C7H9NO2S in P1, at 2 GPa by r2SCAN+D3(BJ) (remark: doubtful: the cell isn't fully relaxed) -> mean atomic volume 8 Å3/atom; vs experiment: C7H9NO2S (P1) at ambient pressure: volume 10.14 Å³/atom (295 K, diffraction)
LiLu2NbO6 in P21/c, +1.6% biaxial strain in the (010) plane by DFT (PBEsol) -> mean atomic volume 12 Å3/atom
Pd6AlSb in Cmmm by PET-OMAD-S (machine-learned potential) -> mean atomic volume 15 Å3/atom
Mo in Fm-3m by DFT (PBEsol) -> mean atomic volume 16 Å3/atom; vs experiment: Mo (Im-3m): volume 15.58 Å³/atom (diffraction)
MgCd3Zn2Se6 in Cm, -0.5% biaxial strain in the (001) plane by DFT (r2SCAN) -> mean atomic volume 26 Å3/atom
V2Mo3 in R-3m by HSE03 -> mean atomic volume 14 Å3/atom
RuCoNiSi6 in Imm2, at 9 GPa by DFT (r2SCAN) -> mean atomic volume 13 Å3/atom
La3Cu2Cd4 in C2/m by DFT (PBEsol) -> mean atomic volume 24 Å3/atom
La2Co2NiPt in Pmma, Pmma order with 0% unlike pairs by DFT (r2SCAN) -> mean atomic volume 21 Å3/atom
Pb2ZnGe2O7 in P-42_1m, at 9 GPa by SevenNet-0 (machine-learned potential) -> mean atomic volume 14 Å3/atom
Rb2VBr5 in I4mm, -1.6% uniaxial strain along [001] by DFT (r2SCAN) -> mean atomic volume 36 Å3/atom
Sc6CuAuAl4 in I4/mmm by DFT (r2SCAN) -> mean atomic volume 19 Å3/atom